Computed values

Ba2Ca2P2O in I4/mmm, no. 139 by r²SCAN+rVV10 → bulk modulus 55 GPa
CaZr(BO3)2 in R-3, no. 148 by r²SCAN → bulk modulus 123 GPa
MnCo3Ga4 in I4/mmm by r²SCAN → bulk modulus 133 GPa
SrBi2W4O16 in C2/c by r²SCAN+rVV10 → bulk modulus 67 GPa
cubic PbTiO3 in Pm-3m by r²SCAN → bulk modulus 193 GPa; vs experiment: PbTiO3 (tetragonal perovskite, P4mm): bulk modulus = 88 GPa (single crystal, Brillouin light scattering)
Zr2VMn3 in P63/mmc by r²SCAN → bulk modulus 78 GPa
tetragonal CuCr2O4 in I41/amd, no. 141 by r²SCAN+U+rVV10 → bulk modulus 193 GPa; vs experiment: bulk modulus = 152 GPa (powder, 300 K, diamond-cell X-ray diffraction in helium)
LaB2C in R-3m, no. 166 by r²SCAN → bulk modulus 142 GPa
FeCoB2 in P21/m, no. 11 by r²SCAN → bulk modulus 271 GPa
Ti8O13 in C2/m, no. 12 by r²SCAN → bulk modulus 188 GPa
CaAgAsO4 in Cmcm by r²SCAN → bulk modulus 96 GPa
sulvanite-type Cu3VTe4 in P-43m by r²SCAN+rVV10 → bulk modulus 37 GPa